Formula & Space group & Case & Functional & Remark & Result & measured \\
\hline
bowieite (Rh$_2$S$_3$) & - & - & B3LYP & - & calculated direct band gap 1.52 eV & band gap = 0.8 eV (300 K, thermal activation) \\
nickel boride (Ni$_2$B) & I4/mcm & - & HSE & - & ΔE$_f$ -0.21 eV/atom & formation enthalpy = -63.8 kJ/mol (tetragonal, 298 K) \\
copper cadmium titanium oxide (Cu$_3$CdTi$_4$O$_{12}$) & Im$\bar{3}$ & lattice parameters and atomic positions from r2SCAN+D3 & HSE & on the structure from r²SCAN+D3 & ε$_∞$ 6.00 & - \\
columbite CoNb$_2$O$_6$ & - & - & PBE+D3 & D3 may have made this false & ε$_s$ 29.7 & static permittivity = 20.5 (ceramic, at microwave frequencies) \\